Simulation summary

LiMgVO4 in Cmcm, #63, P-on-O substitution (P(O)) (4-fold site), site fraction 1/16 | PBEsol0 | computed widest gap near the Fermi level 1.516 eV | computed gap between filled and empty levels 0.000 eV | net spin moment of the cell 1 μB | largest spin moment on one atom 0.386 μB [measured: undoped LiMgVO4 (Cmcm): band gap = 3.43 eV (powder, UV-Vis diffuse reflectance)]
ordered Ge0.1Si0.9 in Cm, #8, neutral interstitial Li atom (Li(i)), 30-atom supercell | GFN1-xTB (tight binding) | computed widest gap near the Fermi level 0.476 eV | computed gap between filled and empty levels 0.000 eV
MgCdSSe in Pmm2, neutral Cd vacancy, 32-atom cell | r²SCAN | computed widest gap near the Fermi level 1.502 eV | computed gap between filled and empty levels 1.502 eV
Zn2PI, 2D sheet | HSE06 | computed widest gap near the Fermi level 2.039 eV | computed gap between filled and empty levels 2.039 eV
B3Al2As5 in C2, #5, Ge-on-B substitution (Ge(B)) (site 2 of 2), 16.7% Ge substitution | LDA | computed widest gap near the Fermi level 0.695 eV | computed gap between filled and empty levels 0.000 eV
tetragonal HfO2, Zr-on-Hf substitution (Zr(Hf)), site fraction 1/8 | r²SCAN | computed widest gap near the Fermi level 5.039 eV | computed gap between filled and empty levels 5.039 eV [measured: undoped HfO2 (amorphous): band gap = 5.7 eV (electron energy loss spectroscopy)]
In2Ga2P3As in Cmm2, Sb substituting for As, 1 in 4 | HSE06@PBE | computed widest gap near the Fermi level 1.130 eV | computed gap between filled and empty levels 1.130 eV
SnGeSiN4 in Pm, #6, Ga-on-Ge substitution (Ga(Ge)) (site 1 of 2), site fraction 1/4 | revPBE+D3(BJ) (remark: doubtful: the moment doesn't fit the electron count, so bands are partly filled on this k-mesh) | computed widest gap near the Fermi level 1.427 eV | computed gap between filled and empty levels 0.000 eV
antimonselite (Sb2Se3), As-on-Se substitution (As(Se)) (3-fold site), site fraction 1/24 | PBE+D3(BJ) | computed widest gap near the Fermi level 0.659 eV | computed gap between filled and empty levels 0.000 eV [measured: undoped Sb2Se3 (Pnma): band gap = 1.2 eV (300 K)]
ordered AlP0.5Sb0.5 in P3m1, #156, Si-on-P substitution (Si(P)), 11.1% Si substitution | PBEsol | computed widest gap near the Fermi level 0.328 eV | computed gap between filled and empty levels 0.000 eV
ordered Mg0.25Zn0.75O in P3m1, #156, In-on-Zn substitution (In(Zn)) (site 1 of 3), 8.33% In substitution | revPBE+D3(BJ) | computed widest gap near the Fermi level 0.938 eV | computed gap between filled and empty levels 0.000 eV [measured: Mg0.25Zn0.75O (alloy, P63mc): band gap = 3.83 eV (film, optical absorption)]
rutile MgF2 in P42/mnm, neutral F vacancy, 24-atom cell | HSEsol | computed widest gap near the Fermi level 5.984 eV | computed gap between filled and empty levels 1.469 eV | net spin moment of the cell 1 μB | largest spin moment on one atom 0.039 μB [measured: undoped MgF2 (P42/mnm): optical gap = 11.8 eV (single crystal)]
ordered Hf0.5Zr0.5O2 in I4_1/a, #88 | HSE06@PBE | computed widest gap near the Fermi level 6.266 eV | computed gap between filled and empty levels 6.266 eV
ordered Ga0.75Al0.25P in Amm2, #38, neutral Al interstitial (Al(i)), 32-atom supercell | PBE | computed widest gap near the Fermi level 0.865 eV | computed gap between filled and empty levels 0.000 eV
ScCdInO4 in R3m, neutral Cd interstitial, 28-atom cell | GLLB-SC | computed widest gap near the Fermi level 1.276 eV | computed gap between filled and empty levels 1.124 eV
PdS2, neutral antisite S on the Pd sublattice (S(Pd)) in a sheet, 24-atom supercell | PBEsol | computed widest gap near the Fermi level 1.027 eV | computed gap between filled and empty levels 1.027 eV
GeSi5N8 in Pm, neutral N vacancy (site 3 of 8), 28-atom cell | PBE (remark: doubtful) | computed widest gap near the Fermi level 0.964 eV
HP3-SiS2, neutral antisite Si on the S sublattice (Si(S)), 24-atom supercell | PBEsol | computed widest gap near the Fermi level 1.186 eV | computed gap between filled and empty levels 0.577 eV
α-Si3N4 in P31c, #159 | HSEsol | computed widest gap near the Fermi level 6.018 eV | computed gap between filled and empty levels 6.018 eV [measured: optical gap = 5.6 eV (powder, diffuse reflectance edge)]
ZrPCl in P3m1, #156, +2.4% biaxial strain in the (0001) plane | optB88-vdW | computed widest gap near the Fermi level 1.790 eV | computed gap between filled and empty levels 1.790 eV
ScGaAl2O6 in R3, #146 | TPSS | computed widest gap near the Fermi level 4.884 eV | computed gap between filled and empty levels 4.884 eV
Li2TiSiO5 in P4/nmm, #129, neutral antisite Li on the Ti sublattice (Li(Ti)), 36-atom supercell | B3LYP | computed widest gap near the Fermi level 3.876 eV | computed gap between filled and empty levels 0.883 eV | net spin moment of the cell 2.999 μB | largest spin moment on one atom 1.229 μB
MgZn3S2Se2 in Amm2, neutral S vacancy, 32-atom cell | AM05 | computed widest gap near the Fermi level 2.063 eV | computed gap between filled and empty levels 2.063 eV
PbSiC2 in P3m1, #156, neutral antisite Pb on the Si sublattice (Pb(Si)) (site 1 of 2), 32-atom supercell | PBE0@PBE | computed widest gap near the Fermi level 1.826 eV | computed gap between filled and empty levels 1.826 eV
WMoSe2Te2 in P-6m2, P substituting for Se, 12.5% P | HSEsol | computed widest gap near the Fermi level 0.340 eV | computed gap between filled and empty levels 0.000 eV
CaCl2 in R-3m, #166, S-on-Cl substitution (S(Cl)), site fraction 1/32 | HSE03 | computed widest gap near the Fermi level 4.563 eV | computed gap between filled and empty levels 1.447 eV | net spin moment of the cell 1 μB | largest spin moment on one atom 0.494 μB [measured: undoped CaCl2 (Pnnm): band gap = 10.5 eV (single crystal, XPS and quantum yield)]
In5GaAl2N8 in Cm, Ge substituting for In (site 4 of 5), 10% Ge | r²SCAN+D3(BJ) | computed widest gap near the Fermi level 0.908 eV | computed gap between filled and empty levels 0.000 eV
Sc2CdS4 in I4_1/amd, #141, Ca-on-Cd substitution (Ca(Cd)), site fraction 1/4 | HSE03 | computed widest gap near the Fermi level 2.148 eV | computed gap between filled and empty levels 2.148 eV [measured: undoped Sc2CdS4 (spinel, Fd-3m): band gap = 2.3 eV]
w-BAs, neutral vacancy on the As sublattice (V(As)), 36-atom supercell | LDA | computed widest gap near the Fermi level 0.756 eV | computed gap between filled and empty levels 0.000 eV [measured: undoped BAs (zincblende, F-43m): band gap = 1.82 eV]
Ni2GeO4 in I4_1/amd, #141 | HSE06 | computed widest gap near the Fermi level 3.742 eV | computed gap between filled and empty levels 3.742 eV | largest spin moment on one atom 1.709 μB [measured: Ni2GeO4 (cubic, Fd-3m): ordered moment = 2.2 μB (for Ni, 4.2 K)]
SnSe2, 2D sheet | HSE06 | computed widest gap near the Fermi level 1.454 eV | computed gap between filled and empty levels 1.454 eV
BN in P-6m2, #187, C-on-N substitution (C(N)) (site 1 of 2), site fraction 1/18 | HSE06@PBE | computed widest gap near the Fermi level 3.212 eV | computed gap between filled and empty levels 1.593 eV | largest spin moment on one atom 0.177 μB [measured: undoped BN (P-6m2): optical gap = 6.04 eV (deep-UV cryogenic micro-photoluminescence of the exciton)]